First-principles data

When tetragonal Mg2CdZnO4 (space group I-42m) is calculated with B3LYP (remark: without LO-TO splitting), the ω_max(Γ) is 524 cm⁻¹.

We ran r²SCAN on tetragonal SrCu2O2 (space group I41/amd) (remark: without LO-TO splitting) and found that its ω_max(Γ) is 606 cm⁻¹.

When rhombohedral Li7BiO6 (space group R3) is calculated with r²SCANh (remark: without LO-TO splitting), the ω_max(Γ) is 668 cm⁻¹.

We ran r²SCANh on rhombohedral lanthanum gallate (remark: without LO-TO splitting) and found that its ω_max(Γ) is 734 cm⁻¹.

We ran r²SCAN on LaGaTeO6 (space group P312) (remark: without LO-TO splitting) and found that its ω_max(Γ) is 719 cm⁻¹.

When tetragonal Mg3Hg2Se5 (space group I-4m2) is calculated with r²SCAN+rVV10 (remark: without LO-TO splitting), the ω_max(Γ) is 320 cm⁻¹.

We ran r²SCAN on tetragonal lanthanum oxytelluride (space group I4/mmm) (remark: without LO-TO splitting) and found that its ω_max(Γ) is 416 cm⁻¹.

We ran r²SCAN on AgZnGaS3 (space group Cm) (remark: without LO-TO splitting) and found that its ω_max(Γ) is 386 cm⁻¹.

When MgCdS2 (space group I-42d) is calculated with HSEsol (remark: without LO-TO splitting), the ω_max(Γ) is 353 cm⁻¹.

We ran r²SCAN on tetragonal Ag2MnSnS4 (space group I-4) (remark: without LO-TO splitting) and found that its ω_max(Γ) is 337 cm⁻¹.

We ran r²SCAN+U on Magnéli phase V6O11 (remark: without LO-TO splitting) and found that its ω_max(Γ) is 757 cm⁻¹.

We ran HSE06+D3 on chalcopyrite InGaP2 (space group I-42d) (remark: without LO-TO splitting) and found that its ω_max(Γ) is 396 cm⁻¹. In the lab, InGaP2 (alloy, F-43m) shows a highest zone-centre phonon of 372 cm⁻¹ (infrared transmission).

When rock-salt rubidium fluoride (space group Fm-3m) is calculated with r²SCAN0 (remark: without LO-TO splitting), the ω_max(Γ) is 160 cm⁻¹. As measured, it has a highest zone-centre phonon of 156 cm⁻¹ (far-infrared reflection).

We ran r²SCANh on triclinic BaZr6O13 (space group P-1) (remark: without LO-TO splitting) and found that its ω_max(Γ) is 794 cm⁻¹.

We ran HSEsol on tetragonal MgHgS2 (space group I-42d) (remark: without LO-TO splitting) and found that its ω_max(Γ) is 360 cm⁻¹.

When monoclinic SrFeSbO5 (space group C2/c) is calculated with r²SCAN (remark: without LO-TO splitting), the ω_max(Γ) is 807 cm⁻¹.

When YVO4 (space group I41/amd) is calculated with PBE0 (remark: without LO-TO splitting), the ω_max(Γ) is 940 cm⁻¹. Experimentally, it has a highest zone-centre phonon of 891.1 cm⁻¹ (Raman).

When orthorhombic SnO(SO4) (space group Pnma) is calculated with HSE06 (remark: without LO-TO splitting), the ω_max(Γ) is 1245 cm⁻¹.

We ran r²SCAN0 on monoclinic Sr2Si3O8 (space group P21/c) (remark: without LO-TO splitting) and found that its ω_max(Γ) is 1204 cm⁻¹.

When orthorhombic Mg3FeGe2O8 (space group Pmc21) is calculated with r²SCAN+U (remark: without LO-TO splitting), the ω_max(Γ) is 800 cm⁻¹.

We ran r²SCAN+U on orthorhombic sodium ozonide (space group Imm2) (remark: without LO-TO splitting) and found that its ω_max(Γ) is 1101 cm⁻¹.

When YScO3 (space group Pnma) is calculated with r²SCAN (remark: without LO-TO splitting), the ω_max(Γ) is 667 cm⁻¹.

When monoclinic Li3Bi2(BO3)3 (space group P21/c) is calculated with r²SCANh (remark: without LO-TO splitting), the ω_max(Γ) is 1428 cm⁻¹.

We ran B3LYP on gallium phosphide (remark: without LO-TO splitting) and found that its ω_max(Γ) is 348 cm⁻¹. In the lab, GaP (F-43m) shows a highest zone-centre phonon of 364.8 cm⁻¹ (far-infrared ellipsometry).

When trigonal thallium pyrovanadate (space group P-3m1) is calculated with HSE06 (remark: without LO-TO splitting), the ω_max(Γ) is 920 cm⁻¹.

We ran r²SCAN+rVV10 on orthorhombic BaAu2GeSe4 (space group C2221) (remark: without LO-TO splitting) and found that its ω_max(Γ) is 274 cm⁻¹.

We ran HSE06+D3 on rhombohedral GaAlSb2 (space group R3m) (remark: without LO-TO splitting) and found that its ω_max(Γ) is 341 cm⁻¹.

We ran HSE06 on thortveitite-type scandium disilicate (remark: without LO-TO splitting) and found that its ω_max(Γ) is 1162 cm⁻¹.

We ran r²SCAN on tetragonal Zn2GeSiAs4 (space group I-4) (remark: without LO-TO splitting) and found that its ω_max(Γ) is 384 cm⁻¹.

We ran r²SCAN+rVV10 on Mg2HgTe3 (space group Cc) (remark: without LO-TO splitting) and found that its ω_max(Γ) is 268 cm⁻¹.

When Pb2B2O5 (space group P1) is calculated with r²SCAN+rVV10 (remark: without LO-TO splitting), the ω_max(Γ) is 1346 cm⁻¹.

When tetragonal CuZn2AlTe4 (space group I-42m) is calculated with r²SCAN (remark: without LO-TO splitting), the ω_max(Γ) is 304 cm⁻¹.